{"compound": "SrIr2In2", "space_group": "I4/mmm", "method": "GGA-PBEsol", "average volume per atom [Å³/atom]": 22.0}
{"compound": "monoclinic Mg2Bi2S4IBr", "space_group": "Cm", "method": "PET-MAD-S 1.6 (machine-learned potential)", "average volume per atom [Å³/atom]": 25.1}
{"compound": "monoclinic BaSr3Ag4Sb4", "space_group": "C2/m", "method": "r²SCAN", "average volume per atom [Å³/atom]": 29.4}
{"compound": "orthorhombic PtPdAgIn", "space_group": "Pmmm", "method": "GGA-PBEsol", "average volume per atom [Å³/atom]": 16.2}
{"compound": "AgGeP2", "space_group": "I-42d", "method": "r2SCAN+SOC", "average volume per atom [Å³/atom]": 21.1}
{"compound": "Rb2PdF5", "space_group": "P4/mmm", "system": "-2.4% biaxial strain in the (100) plane", "method": "r2SCAN+SOC", "average volume per atom [Å³/atom]": 18.6}
{"compound": "hexagonal bismuth selenide bromide", "space_group": "P63mc", "system": "+0.75% biaxial strain in the (0001) plane", "method": "r2SCAN+D3(BJ)", "average volume per atom [Å³/atom]": 32.0}
{"compound": "rhombohedral La2CoGa", "space_group": "R3m", "method": "r2SCAN+rVV10", "average volume per atom [Å³/atom]": 23.6}
{"compound": "hcp metallic silver", "system": "+2% biaxial strain in the (11-20) plane", "method": "PET-OMat-S (machine-learned potential)", "average volume per atom [Å³/atom]": 18.2, "measured": "unstrained Ag (P63/mmc): volume = 17.81 Å³/atom (diffraction)"}
{"compound": "monoclinic CaCdBi2S4Br2", "space_group": "C2/m", "method": "r2SCAN+rVV10", "average volume per atom [Å³/atom]": 25.9}
{"compound": "orthorhombic HfV2Al3In", "space_group": "Fmm2", "method": "r²SCAN", "average volume per atom [Å³/atom]": 16.4}
{"compound": "Si5C2Ge3", "space_group": "Cm", "method": "r²SCAN", "average volume per atom [Å³/atom]": 16.1}
{"compound": "tetragonal ordered Li0.5K1.5S", "space_group": "P-4m2", "method": "r²SCAN", "average volume per atom [Å³/atom]": 29.9}
{"compound": "GaAl4As2N3", "space_group": "C2", "method": "r²SCAN", "average volume per atom [Å³/atom]": 14.5}
{"compound": "SrCa5S6", "space_group": "C2/m", "method": "GGA-PBEsol", "average volume per atom [Å³/atom]": 23.1}
{"compound": "monoclinic ordered Sn0.25Si0.25Ge0.5", "space_group": "Pm", "system": "+1% uniaxial strain along [010]", "method": "GGA-PBEsol", "average volume per atom [Å³/atom]": 25.0}